First-principles data

triclinic C<sub>28</sub>H<sub>26</sub>Si<sub>2</sub> (space group #2) / HSE06+D3 / lattice constant a: 6.118 Å / lattice constant b: 6.834 Å / lattice constant c: 16.20 Å / density: 1.166 g/cm³ / mean distance to the nearest neighbour: 1.178 Å [measured: a = 6.189, b = 6.82, c = 16.531 Å (single crystal, 296 K, single-crystal X-ray diffraction, on the paper's own axes)]
Fe6InSb (space group P4/mmm), +2.4% biaxial strain in the (001) plane / PBEsol / lattice constant a: 3.830 Å / lattice constant c: 7.238 Å / density: 8.941 g/cm³ / mean distance to the nearest neighbour: 2.632 Å / shortest distance from Fe to its first shell of neighbours: 2.629 Å / longest distance from Fe to its first shell of neighbours: 2.708 Å
BiFeO3 (space group P4mm) / r2SCAN+rVV10 / lattice constant a: 3.713 Å / lattice constant c: 4.694 Å / density: 8.026 g/cm³ / mean distance to the nearest neighbour: 1.984 Å [measured: BiFeO3 (R3c): density = 8.38 g/cm³ (bulk)]
orthorhombic CrSCl (space group #59), biaxially strained by +0.5% in the (001) plane / rev-vdW-DF2 / lattice constant a: 3.444 Å / lattice constant b: 4.752 Å / lattice constant c: 7.283 Å / density: 3.330 g/cm³ / mean distance to the nearest neighbour: 2.366 Å / shortest distance from Cl to its first shell of neighbours: 2.362 Å
monoclinic Ba<sub>2</sub>ZnAsBi (space group #11), biaxially strained by -2% in the (010) plane / HSE06 / lattice constant a: 7.839 Å / lattice constant b: 4.753 Å / lattice constant c: 9.911 Å / density: 5.858 g/cm³ / mean distance to the nearest neighbour: 2.766 Å / shortest distance from Bi to its first shell of neighbours: 2.801 Å
trigonal VWS3Se (space group No. 156), pressurized to 6 GPa / r2SCAN+D3(BJ) / lattice constant a: 3.152 Å / lattice constant c: 23.25 Å / density: 6.805 g/cm³ / mean distance to the nearest neighbour: 2.377 Å / shortest distance from S to its first shell of neighbours: 2.330 Å / longest distance from S to its first shell of neighbours: 2.384 Å
tetragonal VMnAl<sub>2</sub> (space group #123) / PBEsol / lattice constant a: 2.689 Å / lattice constant c: 7.384 Å / density: 4.971 g/cm³ / mean distance to the nearest neighbour: 2.606 Å
hexagonal Pd<sub>3</sub>InSn<sub>2</sub> (space group #187), at 3 gigapascals / r2SCAN / lattice constant a: 5.574 Å / lattice constant c: 4.459 Å / density: 9.292 g/cm³ / mean distance to the nearest neighbour: 2.755 Å / shortest distance from Sn to its first shell of neighbours: 2.747 Å / longest distance from Sn to its first shell of neighbours: 2.787 Å